First-principles data

Zn5SeTe4 (I-4) (on the lattice of Zn5STe4) was studied in DFT-PBEsol, where its onset of the high-absorption region (α ≥ 10/μm) equals 2.519 eV, its optical reflectance for 589 nm light equals 30.93 %, its RI at 589 nm equals 3.492, its k (589 nm) equals 0.205, its RI at 193 nm equals 1.384 and its k (193 nm) equals 2.570.
monoclinic Ta2PtTe6 (C2/m) (at p = 0.5 GPa) was studied in HSE06+D3(BJ), where its density of states within about 0.2 eV of the Fermi energy equals 0.309 states/eV per atom.
Within DFT (r2SCAN), tetragonal Co2USi2 (P4/nmm) (remark: doubtful: the cell isn't fully relaxed) is found to have an E_f of -0.6 eV/atom.
Within DFT-PBEsol, Fe7Co2 (P-3m1) (+1.5% biaxial strain in the (0001) plane) (remark: doubtful) is found to have a strain energy Es of 6.320 meV atom⁻¹.
Within PET-OMat-S (machine-learned potential), rhombohedral TiIn2KCl6 (R3) is found to have an elastic stiffness coefficient c44 of 5.74 GPa, a Poisson's ratio (Voigt–Reuss–Hill average) of 0.398, a polycrystalline P-wave velocity of 2.529 km/s, a polycrystalline shear wave velocity of 1.042 km/s and a ΘD (elastic) of 111.3 K.
HfTi7O16 (P1) (+2% uniaxial strain along [001], other dimensions held) was studied in HSEsol, where its theoretical band-gap energy equals 3.9 eV.
monoclinic H8NC3Cl (P2_1/c) (+2.4% [010] uniaxial strain) was studied in DFT-PBEsol (remark: without LO-TO splitting), where its top zone-centre optical mode equals 3001 1/cm.
In experiments on P (black phosphorus, Cmce), the band gap is 0.36 eV (powder, microwave conductivity). Within SCAN+rVV10, rhombohedral phosphorus (R-3m) is found to have a theoretical lowest direct bandgap of 3.058 eV.
Within DFT-PBEsol, hexagonal SnZnTa4C2 (P-6m2) is found to have a V/N of 15 Å3/atom.
orthorhombic CrMo2W2C5 (Amm2) was studied in TPSS, where its density of states within about 0.2 eV of the Fermi energy equals 0.207 states/eV per atom.
Within B1WC, monoclinic mercurous azide (P2_1/c) (at p = 1.5 GPa) is found to have a theoretical band-gap energy of 3.3 eV.
cubic NiUBa2O6 (Fm-3m) was studied in CHGNet 0.3.0 (machine-learned potential), where its V/N equals 15 Å3/atom.